First-principles data

TlPrP2Se6 in P2_1/c, monoclinic by HSE06 (remark: 4f levels left out) → computed smallest valence-to-conduction band separation at the same k-point 2.64 eV, computed band gap in the presence of spin-orbit coupling 2.51 eV, computed lowest direct bandgap including spin-orbit interaction 2.62 eV
Ge(SeO3)2 in P2_1/c, monoclinic by HSE06 → computed smallest valence-to-conduction band separation at the same k-point 5.86 eV, computed band gap in the presence of spin-orbit coupling 5.82 eV [experiment: band gap 5.27 eV (powder, optical diffuse reflectance)]
Sr3Au4 in Immm, orthorhombic by r2SCAN → mean Bader atomic volume of strontium 20.3 Å3, mean Bader atomic volume of gold 33.9 Å3
Sr2YScS4 in P2/m, monoclinic by r2SCAN → unscreened Drude plasma energy 4.08 eV, lowest bare plasma energy over all polarisations 3.51 eV, position of the lowest plasmon resonance 2.12 eV, width of the transparency window above the plasmon 1.60 eV, localised surface plasmon Q factor (−ε1/ε2) for 633 nm light 0.42, solar-weighted absorptance of an optically thick sample 54 %
La3(BO3)S3 in P-1, triclinic by r²SCAN shifted to the HSE06 gap → computed optical absorption onset relative to Eg 0.73 eV, direct-transition absorption onset at α = 10 × 10⁴ cm⁻¹ 4.06 eV, coefficient of direct absorption for 589 nm light 0.00 per μm, η_max of an ideal 0.5 μm thick solar cell (direct transitions only) 3.3 %
Na2SrSn3O8 in R3m, rhombohedral by r2SCAN → electron effective mass 0.35 m0
CaMg2AgAu4 in R-3m by r2SCAN → unscreened Drude plasma energy 5.81 eV, lowest bare plasma energy over all polarisations 4.77 eV, position of the lowest plasmon resonance 7.87 eV, localised surface plasmon Q factor (−ε1/ε2) for 633 nm light 1.2, solar-weighted absorptance of an optically thick sample 24 %, luminous transmittance of a 10 nm thick film 32 %
NaLi2NpBr8 in P-1, triclinic by HSE06 → computed smallest valence-to-conduction band separation at the same k-point 1.23 eV
Y3Zn3Ga8 in Immm, orthorhombic by r2SCAN → density of states at the Fermi level 0.31 per eV per atom
Cs2TlAg3Cl6 in P4/mmm, tetragonal by r²SCAN+rVV10 → cell volume per atom 32.4 Å³ per atom
NaGaSiF6 in P312, trigonal by r2SCAN → computed band-gap energy 5.36 eV
Sc2Ti4Ni3N3 in C2/c, monoclinic by r2SCAN → Sc 3d projected DOS at the Fermi level (states/eV per Sc atom) 0.53, Ti 3d projected DOS at the Fermi level (states/eV per Ti atom) 0.72, Ni 3d projected DOS at the Fermi level (states/eV per Ni atom) 0.63, N 2p projected DOS at the Fermi level (states/eV per N atom) 0.078